Calculated properties

[WC] orthorhombic ZnMnSc2 (Cmmm), magnetic configuration: parallel: volume per atom = 16.9 Å3/atom
[DFT (LDA)] CaV2O6 (P-31m), on the lattice of SrV2O6: calculated energy band gap = 1.66 eV
[vdW-DF2] SrAl2S4 (I422): elastic constant C33 = 113.5 GPa, elastic constant C44 = 22.33 GPa, Poisson's ratio from the Hill-averaged bulk and shear moduli = 0.247, polycrystalline longitudinal sound velocity = 5.079 km s⁻¹, aggregate shear-wave velocity VS = 2.942 km s⁻¹, Debye temperature (elastic) = 332.1 K
[rVV10] triclinic C10H14O4Pt (P-1), -0.5% biaxial strain parallel to (001): strain energy = 0.049 meV atom⁻¹, average in-plane stress (σxx + σyy)/2 (tensile > 0) = -0.165 GPa
[r2SCAN-L] hexagonal ordered Hf2Te0.5S0.5 (P-6m2), P-6m2 atomic arrangement with 50% mixed pairs (remark: doubtful: it includes the strain energy of another functional's geometry): energy difference ΔE with respect to the P-6m2 arrangement having 0% dissimilar-atom pairs = 41.98 meV atom⁻¹
[MACE-MPA-0 (machine-learned potential)] CdZn2STe2 (C222): Voigt–Reuss–Hill shear modulus = 19.14 GPa, polycrystalline Young's modulus (Hill) = 51.22 GPa, Poisson's ratio from the Hill-averaged bulk and shear moduli = 0.338, polycrystalline longitudinal sound velocity = 3.673 km s⁻¹, aggregate shear-wave velocity VS = 1.816 km s⁻¹, Debye temperature (elastic) = 206.7 K
[DFT-PBEsol] tetragonal PdU2C2 (I4/mmm): aggregate shear-wave velocity VS = 1.819 km s⁻¹, Debye temperature (elastic) = 248.1 K
[MACE-MPA-0 (machine-learned potential)] tetragonal UPSe (P4/nmm), uniaxial [001] strain of +0.8%: volume per atom = 20.3 Å3/atom [lab value: unstrained UPSe (P4/nmm): volume 21.30 Å³/atom (diffraction)]
[DFT (LDA)] trigonal SrSbAsO6 (P312): volume per atom = 13.2 Å3/atom
[MN15] monoclinic Al4InBAs6 (Cm), lattice parameters set to InAl4BP6 values: calculated minimum direct energy gap = 2.549 eV, median optical excitation energy = 7.156 eV
[DFT-PBEsol] orthorhombic Co2Ni3 (Cmmm): ΔHf = 0.09 eV/atom
[PET-OMat-S (machine-learned potential)] tetragonal CoSrS2 (P4/nmm): bulk modulus B = 63 GPa
[OFR2] MgMnRu4Ga2 (P4/mmm), P4/mmm order with 67% unlike pairs: total magnetic moment per atom = 0.25 μ_B/atom
[DFT-PBEsol] hexagonal lanthanum fluoride selenide (LaSeF) (P6_3/mmc) (remark: without LO-TO splitting): highest-frequency Γ mode without LO–TO splitting = 307 1/cm
[SG4] NiHg8 (I4/mmm), on the lattice of NiAu8: D(E) averaged from about 0.2 eV below to about 0.2 eV above EF = 0.374 states/eV per atom
[PBEsol+D3(BJ)] trigonal diphosphorus triselenide (P2Se3) (P-3m1): bulk modulus B = 61 GPa